Calculated properties

formula	symmetry	case	lab value	functional	result
intermetallic Ti2Zn	P63/mmc	-	-	PBEsol	volume 16 Å³/atom
SiO2	Pnma	-	SiO2 (phase not stated): band gap 9.0 eV (indirect)	r2SCAN0	theoretical band gap 8.6 eV
rocksalt CaO	Fm-3m	at 4 GPa	CaO (lime, Fm-3m) at ambient pressure: bulk modulus 111 GPa (298 K, isothermal)	AFQMC	bulk modulus 128 GPa
Ge2Si	Imm2	-	-	PET-OMat-S (machine-learned potential)	volume 23 Å³/atom
SrEuCu2As2	P-3m1	-	-	PBEsol	volume 21 Å³/atom
scandium manganese niobium oxide Sc2MnNbO7	Cm	-	-	PET-OMat-S (machine-learned potential)	volume 14 Å³/atom
InAlN2	R-3m	-	Al0.5In0.5N (alloy, wurtzite, P63mc): optical gap 2.56 eV (film, sputtered on sapphire, degenerate n-type 10^20-10^21 cm-3, Burstein-Moss shifted)	SCAN	theoretical smallest direct gap 2.863 eV
ordered Sn0.375Ge0.625	Cm	-	-	r2SCAN	density of states within about 0.2 eV of the Fermi level 0.040 states/eV per atom
Ta3Ti2CN4	P-6m2	on the lattice of Ta3V2CN4	-	r2SCAN-L	density of states within about 0.2 eV of the Fermi level 0.334 states/eV per atom; spin polarisation near the Fermi level 43.45 %; largest spin moment on one atom 0.482 μB
rubidium silver indium iodide Rb2AgInI4	P2/m	-	-	PBEsol	formation energy -1.0 eV/atom
beryllium mercury sulfide BeHg3S4	I-42m	-	-	HSE06	volume 22 Å³/atom
beta-W	-	+2.4% biaxial strain in the (110) plane	unstrained W (Pm-3n): volume 16.42 Å³/atom (diffraction)	GFN1-xTB (tight binding)	volume 18 Å³/atom